Calculated properties

## LaSF in P-6m2, (11-20) surface, 16.4 Å film
DFT-r2SCAN results
electron affinity χ: 3.07 eV

## CsHS in I4/m
TASK results
theoretical max. energy gap near EF: 5.066 eV
theoretical electronic gap between occupied and empty levels: 5.066 eV

## zinc-blende HgSe in F-43m
DFT-PBEsol results
average volume per atom: 28.8 Å3/atom
observed: volume = 27.98 Å³/atom (diffraction)

## (001)-oriented WCo8 surface in I4/mmm, no. 139, 3.5 Å thick film
HSEsol results
net magnetic moment μ: 1.74 μB/atom

## Ti3Ru in Cmcm, no. 63
DFT-PBEsol results
compression modulus: 160 GPa

## Mn2ZrWO8 in Cmmm, no. 65
TASK results
remark: not the ground state
net magnetic moment μ: 0.67 μB/atom

## HfMnO4 in P2/c, no. 13, Va_{Mn} (q = 0), supercell size: 24 atoms
DFT-r2SCAN results
remark: not the ground state; doubtful
M_tot per cell: 5 μ_B
largest atomic spin magnetic moment: 2.484 μ_B

## Ag3NO3Se in R3c, no. 161, I_{Se}, 1-in-4 replacement
DFT-r2SCAN results
c-axis length: 12.05 angstrom
average nearest-neighbor distance at the 4-coordinate dopant site: 1.926 angstrom
per-atom volume change ΔV/V0: 2.436 %

## Sn2PtSe6 in R-3, no. 148
DFT (LDA) results
remark: doubtful: it relaxed to a cell whose proportions differ from the given one's by over 8%
theoretical minimum direct band gap: 0.715 eV

## hafnium germanate in C2/c, no. 15, Na_{Ge}, 1-in-4 replacement
DFT-r2SCAN results
unit-cell edge length a: 7.063 angstrom
unit cell dimension b: 10.47 angstrom
c-axis length: 4.997 angstrom
average nearest-neighbor distance at the 4-coordinate dopant site: 2.110 angstrom
per-atom volume change ΔV/V0: 4.325 %

## AuIn2 in Fm-3m, no. 225, Mn_{In}, 1-in-16 replacement
DFT-r2SCAN results
mean density of states in a window of roughly ±0.4 eV centred on EF: 0.323 states/eV per atom
spin polarization P close to the Fermi level: -2.58 %
M_tot per cell: 4.491 μ_B
largest atomic spin magnetic moment: 4.479 μ_B

## CoIrAl2O8 in Immm, no. 71
r2SCAN+rVV10 results
formation energy per atom: -1.91 eV atom⁻¹

## calcium nitride hydride in Fd-3m, no. 227, Va_{N} (q = 0), supercell size: 32 atoms
PBEsol0 results
remark: doubtful
M_tot per cell: 0.500 μ_B
largest atomic spin magnetic moment: 0.021 μ_B

## Y3Sn7 in Cmmm, no. 65
PET-OMAD-S (machine-learned potential) results
average volume per atom: 25.1 Å3/atom

## Mg3Y3Au2Cu in P-62m, (10-10) surface, 6.5 Å film
DFT-PBEsol results
WF: 3.18 eV

## tantalum diselenide in P-6m2, no. 187, Re_{Ta} (site 3 of 3), 1-in-12 replacement
BEEF-vdW results
substitutional energy: 1.00 eV